Calculated properties

Formula & Symmetry & System & Method & Remark & Result & measured \\
\hline
ordered In0.6Ga0.4P0.4As0.6 & R3m & neutral P antisite on the Ga site (next to 4 As), 30-atom supercell, referenced to the pure elements & MACE-MPA-0 (machine-learned potential) & - & defect formation energy 2.0 eV & - \\
bcc Ta (001) surface & - & 6.6 Å thick film & DFT (PBEsol) & - & density of states within about 0.2 eV of the Fermi level 1.261 states/eV per atom & - \\
HfSe2 & P63/mmc & sheet, 4 ML & PBE+D3(BJ) & doubtful: the cell may not be fully relaxed & electron affinity 5.6 eV & - \\
WHfO4 & P-1 & - & DFT (PBE) & - & lowest optical phonon at the zone centre (negative if imaginary) 115.8 cm⁻¹ & - \\
ilmenite CdTiO3 & R-3 & (10-11) surface, 13.0 Å film & r2SCAN meta-GGA & - & ionization potential 6.4 eV & - \\
NbTaAgLiO6 & R3 & - & DFT (PBEsol) & - & volume 11 Å³ per atom & - \\
MnCo3B4 & Pm & - & DFT (PBEsol) & - & net moment 0.2 μB per atom & Co0.75Mn0.25B (alloy, Pnma): saturation moment per atom = 0.2646 μB (VSM) \\
ordered W0.25Mo0.75Te2 & Pmm2 & neutral vacant Te site (site 3 of 4), 24 atoms/cell & rev-vdW-DF2 & - & mean outward shift of the defect site's first shell of neighbours -0.082 Å; largest shift of a host atom 0.102 Å & - \\